{"formula": "tetragonal Y2O2Te", "sg": "I4/mmm, #139", "case": "(110) plane strained biaxially by +1.6%, remaining dimensions unchanged", "xc": "B3PW91", "calculated band gap [eV]": 2.1}
{"formula": "TiRu2Si", "sg": "Fm-3m", "expt.": "band gap 0.24 eV (polycrystal)", "xc": "PBEsol", "calculated band gap [eV]": 0.0}
{"formula": "tetragonal CrCaO4", "sg": "I4_1/amd, #141", "xc": "HSE06", "calculated band gap [eV]": 3.6}
{"formula": "rhombohedral GaCdAsS", "sg": "R3m, #160", "case": "+1% biaxial strain parallel to (0001)", "xc": "HSE06", "calculated band gap [eV]": 1.4}
{"formula": "LuAl2Si2", "sg": "P-3m1", "case": "+1.6% biaxial strain in the (0001) plane, other dimensions held", "xc": "HSE06", "calculated band gap [eV]": 0.0}
{"formula": "trigonal W2GaAlY2O12", "sg": "P-3, #147", "case": "lattice parameters set to Sc2AlGaW2O12 values", "xc": "HSE06", "calculated band gap [eV]": 4.7}
{"formula": "cubic TiNH", "sg": "F-43m, #216", "xc": "HSE03", "calculated band gap [eV]": 1.1}
{"formula": "orthorhombic AuGa2InAs4", "sg": "Pmm2, #25", "xc": "HSE06", "calculated band gap [eV]": 0.0}
{"formula": "hexagonal Cu2Ag", "sg": "P6_3/mmc, #194", "xc": "HSEsol", "calculated band gap [eV]": 0.0}
{"formula": "triclinic K6B2AsP3", "sg": "P1, #1", "xc": "BEEF-vdW", "calculated band gap [eV]": 1.5}
{"formula": "monoclinic ScOF", "sg": "P2_1/c, #14", "xc": "HSE06", "calculated band gap [eV]": 6.4}
{"formula": "cubic PtN2", "sg": "Pa-3, #205", "xc": "HSE06", "calculated band gap [eV]": 2.7}
{"formula": "NaScSe2", "sg": "R-3m", "xc": "B3PW91", "calculated band gap [eV]": 2.6}
{"formula": "lonsdaleite (C)", "sg": "P6_3/mmc, #194", "expt.": "C (diamond, Fd-3m): band gap 5.5 eV (300 K)", "xc": "HSE06", "calculated band gap [eV]": 4.4}
{"formula": "cubic MgCaRb2F6", "sg": "Fm-3m, #225", "case": "4.5 GPa", "xc": "MS2", "calculated band gap [eV]": 7.9}
{"formula": "rhombohedral PtSSe", "sg": "R-3m, #166", "xc": "r2SCAN", "calculated band gap [eV]": 0.3}
{"formula": "monoclinic W2SeS2Te", "sg": "Cm, #8", "case": "ε_[001] = -1%, uniaxial", "xc": "HSE06", "calculated band gap [eV]": 1.0}
{"formula": "ZrSH2", "sg": "R3m", "xc": "HSEsol", "calculated band gap [eV]": 0.6}
{"formula": "tetragonal InZnPt2Sr", "sg": "I-4m2, #119", "xc": "r2SCAN", "calculated band gap [eV]": 0.0}
{"formula": "chalcopyrite BeSiAs2", "xc": "evGW0@r2SCAN", "calculated band gap [eV]": 1.7}
{"formula": "orthorhombic HfCu2Rb2S4", "sg": "C222, #21", "case": "ε_[001] = +3%, uniaxial", "xc": "LDA+U", "calculated band gap [eV]": 2.3}
{"formula": "ZrMo2O8", "sg": "C2/c", "case": "+2% uniaxial strain along [100]", "xc": "evGW@r2SCAN", "calculated band gap [eV]": 5.2}
{"formula": "rhombohedral BiAlHg2O6", "sg": "R3, #146", "case": "lattice parameters set to Cd2AlBiO6 values", "xc": "OFR2", "remark": "doubtful: the gap is so narrow that the bands may be crossed or inverted", "calculated band gap [eV]": 0.1}
{"formula": "trigonal Ti2PtHfS8", "sg": "P3m1, #156", "xc": "LC-ωPBE", "calculated band gap [eV]": 5.3}